Calculated properties

Within r²SCAN+rVV10, Ge<sub>2</sub>CO<sub>6</sub> (C222) is found to have a V/N of 13 Å3/atom.

AgCu<sub>5</sub>Sn<sub>2</sub> (Pmm2) was studied in PET-OMAD-S (machine-learned potential), where its V/N equals 15 Å3/atom.

rock-salt CdTe was studied in PBE, where its V/N equals 29 Å3/atom. As measured, CdTe (F-43m) has a volume of 34.01 Å³/atom (diffraction).

Within PBE+D3(BJ), AsSb<sub>3</sub>Se<sub>3</sub>Te<sub>3</sub> (Cm) is found to have a V/N of 28 Å3/atom.

Within PET-OMat-S (machine-learned potential), α-GeTe (R3m) is found to have a V/N of 28 Å3/atom. Experimentally, GeTe (Fm-3m) has a volume of 27.27 Å³/atom (diffraction).

HfSnO<sub>4</sub> (Cmmm) (at 5 GPa) was studied in WC, where its V/N equals 12 Å3/atom.

Within PBE, LaPd2As2 (I4/mmm) is found to have a V/N of 20 Å3/atom.

WTiO4 (Cmmm) (-1% uniaxial strain along [100]) was studied in PBE, where its V/N equals 11 Å3/atom.

Within PBEsol, CaBAs (C2/m) (-3.6% biaxial strain in the (001) plane) is found to have a V/N of 20 Å3/atom.

AgCu<sub>3</sub>O<sub>2</sub> (Cmce) (-2% biaxial strain in the (001) plane) was studied in PET-OMAD-S (machine-learned potential), where its V/N equals 14 Å3/atom.

ordered Ga<sub>0.5</sub>Al<sub>0.5</sub>As<sub>0.875</sub>Sb<sub>0.125</sub> (Pm) (-2% uniaxial strain along [001]) was studied in PBEsol, where its V/N equals 23 Å3/atom.

ordered Mn<sub>3</sub>Ga<sub>0.5</sub>Al<sub>0.5</sub> (Cmmm) (+2.4% biaxial strain in the (001) plane) was studied in PET-OMat-S (machine-learned potential), where its V/N equals 13 Å3/atom.

Within Stillinger-Weber (force field), ordered Cd<sub>0.4</sub>Zn<sub>0.6</sub>S<sub>0.6</sub>Te<sub>0.4</sub> (R3m) (-1% biaxial strain in the (11-20) plane) is found to have a V/N of 25 Å3/atom.

orthorhombic ZrRuP (+0.5% uniaxial strain along [001]) was studied in r2SCAN, where its V/N equals 15 Å3/atom.

In<sub>2</sub>AlAs<sub>3</sub> (P3m1) was studied in PBE, where its V/N equals 27 Å3/atom.

Ge3Si2 (R-3m) (-1.2% biaxial strain in the (0001) plane) was studied in r2SCAN, where its V/N equals 21 Å3/atom.

Within r²SCAN+rVV10, ordered Si<sub>0.5</sub>Sn<sub>0.5</sub> (Cm) is found to have a V/N of 27 Å3/atom.

Within PBE, W<sub>2</sub>MoSi<sub>6</sub> (C222) (+2.4% uniaxial strain along [100]) is found to have a V/N of 14 Å3/atom.

SrPbP (P-6m2) was studied in AM05, where its V/N equals 29 Å3/atom.

Within PBEsol, Co<sub>3</sub>Pt<sub>2</sub>Cu<sub>3</sub> (P4mm) (-2% biaxial strain in the (001) plane) is found to have a V/N of 12 Å3/atom.

Within SevenNet-l3i5 (machine-learned potential), ordered In<sub>0.2</sub>Ga<sub>0.8</sub>N (Imm2) is found to have a V/N of 13 Å3/atom.

Within PBEsol, auricupride (AuCu<sub>3</sub>) (+1% uniaxial strain along [001]) is found to have a V/N of 13 Å3/atom. As measured, unstrained AuCu3 (Pm-3m) has a volume of 13.08 Å³/atom (diffraction).

Within PBEsol, SnGe3Si2As8 (Pm) is found to have a V/N of 24 Å3/atom.

Ba<sub>2</sub>YInSe<sub>5</sub> (Cmc2<sub>1</sub>) (+1% biaxial strain in the (001) plane) was studied in PET-MAD-S 1.6 (machine-learned potential), where its V/N equals 31 Å3/atom. Experiment gives unstrained Ba2YInSe5 (Cmc21) a volume of 29.37 Å³/atom (153 K, diffraction).